compound, space group, case, method, remark, top zone-centre optical mode [1/cm], measured
tetragonal AsIn2P, No. 115, (001)-plane biaxial strain: +2.25%, r2SCAN, without LO-TO splitting, 290, -
Cd2SeTe, P3m1, +0.75% biaxial strain in the (0001) plane, SevenNet-l3i5 (machine-learned potential), without LO-TO splitting, 162, -
chalcopyrite AgGaS2, No. 122, 4 GPa, PBEsol, without LO-TO splitting, 380, AgGaS2 (I-42d) at ambient pressure: highest zone-centre phonon 368.3 cm⁻¹ (E(TO) mode)
RuIrSi4, R-3m, -, PET-OMat-S (machine-learned potential), doubtful: it relaxed to a cell whose proportions differ from the given one's by over 8%; without LO-TO splitting, 347, -
tetragonal BrLaS4Sc2, No. 123, -, PBEsol, without LO-TO splitting, 314, -
tetragonal Hg5S4Se, No. 119, -, PET-OMAD-S (machine-learned potential), without LO-TO splitting, 261, -
PbGe7, Pmm2, -, PET-MAD-S 1.6 (machine-learned potential), without LO-TO splitting, 274, -
rhombohedral Bi, -, -, PET-OMAD-S (machine-learned potential), without LO-TO splitting, 91, "highest zone-centre phonon 2.9 THz, or 96.7 cm⁻¹ (A7, A1g mode, pump-probe coherent phonon)"
orthorhombic O4SiSn, No. 65, (001)-plane biaxial strain: +0.75%, PBE, without LO-TO splitting, 787, -
AuInSe2, P3m1, -, MACE-MPA-0 (machine-learned potential), without LO-TO splitting, 183, -
cubic BV, No. 225, -, RPBE, without LO-TO splitting, 620, -
rhombohedral GeS, No. 160, -, RPBE, doubtful: it relaxed to a cell whose proportions differ from the given one's by over 8%; without LO-TO splitting, 224, -
zinc-blende BN, -, 3 GPa, PBE, without LO-TO splitting, 1038, "BN (zinc blende, F-43m) at ambient pressure: highest zone-centre phonon 1055 cm⁻¹ (UV Raman)"
cubic Mo3Ti, No. 223, -, PET-OMat-S (machine-learned potential), without LO-TO splitting, 265, -
rhombohedral AlAsGaSb, No. 160, -, PBE, without LO-TO splitting, 310, -
tetragonal CuIn4Ni, No. 97, -, PET-OMat-S (machine-learned potential), without LO-TO splitting, 177, -